Calculated properties

We ran DFT-PBEsol on trigonal GeSi (P3m1, no. 156) (+1.5% biaxial strain in the (0001) plane) and found that its energy relative to the unstrained cell is 5.674 meV/atom and its mean in-plane stress, positive in tension is 2.761 GPa.

We ran SevenNet-0 (machine-learned potential) on orthorhombic N5NbZr4 (Immm, no. 71) and found that its formation energy is -1.56 eV/atom.

We ran PBEsol+D3(BJ) on monoclinic N3Na and found that its calculated smallest direct gap is 4.329 eV.

We ran rev-vdW-DF2 on HfPtSe4 (C2/m) and found that its density of states within about 0.2 eV of the Fermi level is 0.137 states/eV per atom.

We ran PET-OMAD-S (machine-learned potential) on trigonal Al2AsN (P3m1, no. 156) and found that its volume is 15.9 Å³/atom.

We ran DFT-PBEsol on Ti2N2O (Cmc21) (+1% uniaxial strain along [100]) and found that its longest distance from Ti to its first shell of neighbours is 1.916 Å and its mean transverse strain is -0.444 %.

We ran DFT-PBEsol on trigonal AsBrCd2 (P3m1, no. 156) (-0.5% biaxial strain in the (0001) plane) and found that its lowest optical phonon at the zone centre (negative if imaginary) is 31.21 cm⁻¹.

When wurtzite AlSb (P63mc) is calculated with MACE-MPA-0+D3(BJ) (machine-learned potential), the volume is 28.9 Å³/atom. When AlSb (F-43m) is measured, the volume is 28.86 Å³/atom (diffraction).